Computed values

HSE06 hybrid DFT gives rhombohedral Cd2SeTe (space group R3m) a calculated direct band gap of 1.037 eV.
HSE06 hybrid DFT predicts that rhombohedral InGa3N4 (space group R3m) (applied [1-100]–[11-20] shear of +2.25%) has a calculated direct band gap of 1.694 eV, a strain energy per atom of 2.084 meV atom⁻¹ and a shear stress of 2.399 GPa. Experimentally, InGa3N4 (alloy, P63mc) has a band gap of 2.55 eV (film, 105 nm, 295 K, optical transmission).